DFT results

## rhombohedral germanium monoselenide, (11-20) face, 3.9 Å thick
GGA-PBEsol results
nearest-neighbor distance averaged over all atoms: 2.570 angstrom
distance between the top and bottom atomic planes of the slab: 1.638 angstrom
shortest interatomic distance d_min: 2.570 angstrom

## Hg3SeTe2 in I-4m2
r²SCAN results
volume per atom: 33.6 Å³ per atom

## matlockite-type BaFCl in P4/nmm
r²SCAN results
calculated largest Eg near the Fermi energy: 5.911 eV
calculated energy separation between the highest filled and lowest empty states: 5.911 eV

## L10 iron platinum in P4/mmm, #123, +1.6% biaxial strain in the (001) plane
r²SCAN results
electronic density of states near the Fermi level (within about 0.4 eV): 0.633 states/eV per atom
electron spin polarization in an energy window around EF: -59.70 %
largest atomic spin magnetic moment: 3.286 Bohr magnetons
observed: FePt (P4/mmm): ordered moment = 2.8 μB (for Fe, by neutron diffraction, on a bulk sample)

## SrCaPbTiO6 in I-4
GGA-PBEsol results
remark: doubtful
hole effective mass (harmonic mean over directions): 6.441 m_e

## TiTaNbC3 in P3m1, #156, Pb at the Nb position, 1 of 4 replaced
GGA-PBE results
electronic density of states near the Fermi level (within about 0.4 eV): 0.365 states/eV per atom

## wurtzite-derived β-copper gallium oxide, (100) face, 5.3 Å thick
GGA-PBEsol results
CBM depth below vacuum: 4.28 eV

## δ-hafnium mononitride, neutral N-site vacancy, 32-atom simulation cell, Hf-rich chemical potentials
PET-MAD-S 1.6 (machine-learned potential) results
ΔEf: -0.56 eV